First-principles data

At the DFT (PBE) level, a GaAl<sub>5</sub>N<sub>6</sub>(10-10) slab in P31m, trigonal (4.7 Å film) shows a nearest-neighbor distance averaged over all atoms of 1.837 Å, a film thickness t from the outermost nuclear positions of 3.264 Å and a min. internuclear distance of 1.799 Å.
At the r2SCAN meta-GGA level, Ca<sub>2</sub>Ti<sub>2</sub>MnO<sub>8</sub> in C2/m, monoclinic shows a net magnetization of 0.2 μB/atom.
At the PET-OMAD-S (machine-learned potential) level, TiN in I4/mmm, tetragonal shows an average volume per atom of 9 Å^3/atom. Experiment gives TiN (Fm-3m) a volume of 9.49 Å³/atom (diffraction).
At the DFT (PBEsol) level, HgMg2ZnS2Se2 in Amm2 shows an average nearest-neighbor distance around Mg (CN = 4) of 2.503 Å.
According to DFT (PBE), a neutral Al-on-As antisite defect in ordered AlP<sub>0.5</sub>As<sub>0.5</sub> in R3m, rhombohedral (under +1.2% of biaxial strain in the (0001) plane ({111} on the underlying cubic axes), 28-atom cell) has a net μ<sub>spin</sub> per cell of 2 Bohr magnetons and a maximum local spin moment of 0.208 Bohr magnetons.
According to DFT (PBEsol), MgZn<sub>4</sub>SSe<sub>4</sub> in R3m, rhombohedral has an electron effective mass m* of 0.12 m_e.
According to r2SCAN meta-GGA, Sn substituting for Al (next to 3 As and 1 Sb) in InAlAsSb in Pm, monoclinic (1 in 8) has an a of 7.590 Å, a lattice constant b of 4.367 Å, a c-axis lattice parameter of 7.527 Å, an average distance from the dopant site to its 4 nearest neighbors of 2.792 Å and a relative change in volume per atom of 2.157 %.
According to DFT (PBE), a Co(110) slab in Fm-3m, cubic (3.7 Å film) has a work function Φ of 3.2 eV. Measurements on Co (fcc, Fm-3m) find a work function of 5 eV.
According to MACE-MPA-0 (machine-learned potential), a B1 InN(001) slab (9.4 Å film) has a specific surface energy of 0.7 J/m^2.
According to PBE0, the (100) surface of TiO2-II in Pbcn (11.3 Å film) has a calculated smallest valence-to-conduction band gap at the same k-point of 4.843 eV. In experiments on bulk TiO2 (anatase, I41/amd), the smallest direct gap is 3.5 eV.
At the HSE06@PBE level, a wurtzite ZnSe(10-10) slab (6.9 Å film) shows a calculated smallest valence-to-conduction band gap at the same k-point of 2.880 eV. In experiments on bulk ZnSe (wurtzite, P63mc), the band gap is 2.8 eV.
According to PET-MAD-S 1.6 (machine-learned potential), the (010) surface of Mg3ZnIn2 in P-62m (19.9 Å film) has a specific surface energy of 0.6 J/m^2.
At the DFT (PBEsol) level, a neutral Na vacancy in NaAlI4 in Pnma (24-atom cell) (remark: doubtful: the moment doesn't fit the electron count, so bands are partly filled on this k-mesh) shows a calculated maximum bandgap in the neighbourhood of the Fermi energy of 3.360 eV and a calculated energy gap between occupied and unoccupied states of 0.000 eV.
At the MACE-MPA-0 (machine-learned potential) level, CoCu<sub>2</sub> in I4/mmm, tetragonal shows a formation energy of 0.1 eV/atom.
At the PET-MAD-S 1.6 (machine-learned potential) level, a neutral B interstitial in C15 ZrZn2 in Fd-3m (24-atom cell, Zr-rich) shows a ΔE<sub>f</sub> of 1.3 eV.
At the DFT (PBEsol) level, MnP-type PdGe in Pnma, orthorhombic shows a DOS near E<sub>F</sub> (about ±0.2 eV) of 0.254 states/eV per atom.